Calculated properties

According to GGA-PBEsol, calcium niobium iridium oxide (Ca2NbIrO6) in Fm-3m, cubic (remark: without LO-TO splitting) has a top optical phonon of 883 cm-1.
According to PET-OMat-S (machine-learned potential), KRuF6 (potassium hexafluororuthenate(V)) in R-3, rhombohedral has a volume of 16.0 Å³/atom.
According to GGA-PBEsol, β-boron oxide in Cmc21, orthorhombic has an energy of formation of -2.47 eV/atom. Experimentally, B2O3 (hexagonal, P3121) has a formation enthalpy of -1272 kJ/mol.
At the HSE06 level, Re2Ba6N6O in R-3, rhombohedral (+1.6% biaxial strain parallel to (0001)) shows a density of states within about 0.4 eV of the Fermi level of 0.397 states/eV per atom and a largest spin moment on one atom of 0.092 μB.
At the PET-OMat-S (machine-learned potential) level, lanthanum indium mercury sulfide (LaInHgS3) in Cmcm, orthorhombic (remark: without LO-TO splitting) shows a top optical phonon of 336 cm-1.
According to N12, C16H10CdN4O2 in P-1 (remark: doubtful: it includes the strain energy of another functional's geometry) has an energy of formation of -0.14 eV/atom.
At the GGA-PBEsol level, SnAg4SiS2Te4 in Cm, monoclinic (+2.4% strain applied along the [010] axis) shows an energy relative to the unstrained cell of 1.629 meV/atom and a uniaxial stress, positive in tension of 0.814 GPa.
At the MACE-MPA-0 (machine-learned potential) level, Sc2FeVO6 in R3 (remark: without LO-TO splitting) shows a top optical phonon of 543 cm-1.
At the revTPSS level, intermetallic MnNbCo4 in F-43m, cubic (remark: doubtful: it includes the strain energy of another functional's geometry) shows an energy of formation of -0.11 eV/atom.
At the optPBE-vdW level, Li2ScInS4 in P2221 shows a calculated band gap of 2.71 eV.
According to r2SCAN+D3(BJ), C28H16S2 in P21/c, monoclinic (4.5 GPa) has a longest distance from S to its first shell of neighbours of 1.734 Å and a change in volume of -15.96 %.
According to GGA-PBEsol, CaFeTeO6 in P312 (spins parallel) has a largest spin moment on one atom of 1.680 μB.
At the OFR2 level, intermetallic Au8In2Bi in P-1, triclinic (+1.6% biaxial strain parallel to (100)) shows a density of states within about 0.4 eV of the Fermi level of 0.329 states/eV per atom.
At the r²SCAN level, Ru6Cd5P in Immm (at 10 GPa) shows a volume of 15.1 Å³/atom.
At the GGA-PBEsol level, magnesium zinc mercury arsenide (Mg4ZnHgAs4) in P3m1, trigonal shows an onset of strong absorption (10 per μm) of 1.381 eV, a reflectance at 589 nm of 45.46 %, a refractive index at 589 nm of 4.589, an extinction coefficient at 589 nm of 1.555, a refractive index at 193 nm of 0.870 and an extinction coefficient at 193 nm of 2.380.
According to HSE06+D3(BJ), C10H14O4Pt in P-1, triclinic (2 GPa) has a volume of 8.2 Å³/atom. In experiments on C10H14O4Pt (P-1) at ambient pressure, the volume is 9.54 Å³/atom (200 K, diffraction).